Calculated properties

DFT-r2SCAN run on L12 YAl3 (space group Pm-3m) finished: volume = 19.1 Å^3/atom
DFT (LDA) run on In2Se5 (space group I4/m, No. 87) finished: volume = 25.5 Å^3/atom
SevenNet-0 (machine-learned potential) run on Co2Ga2Sr (space group I4/mmm, No. 139) finished: volume = 18.0 Å^3/atom
r2SCAN+SOC run on AsGa6P2Sb3 (space group C2/m, No. 12) finished: volume = 20.5 Å^3/atom
PET-MAD-S 1.6 (machine-learned potential) run on LiAuTe (space group F-43m) finished: volume = 22.5 Å^3/atom
MACE-MPA-0 (machine-learned potential) run on Cr2HfMo6Zr3 (space group R3m, No. 160) finished: volume = 17.4 Å^3/atom
DFT-PBEsol run on AlGaS3 (space group Cc, No. 9) finished: volume = 21.3 Å^3/atom
mBEEF run on NbRuZr (space group I4mm, No. 107) finished: volume = 17.5 Å^3/atom
DFT-HSE06 run on CHfNb (space group Fmmm, No. 69) finished: volume = 13.7 Å^3/atom
DFT-r2SCAN run on CdSe (space group R3m) finished: volume = 28.9 Å^3/atom; vs observed: CdSe (P63mc): volume = 28.05 Å³/atom (diffraction)
DFT-HSE06 run on MoSi2-type Ti2Zn finished: volume = 16.2 Å^3/atom
DFT-PBEsol run on Al3B2NAs4 (space group R3m) finished: volume = 16.3 Å^3/atom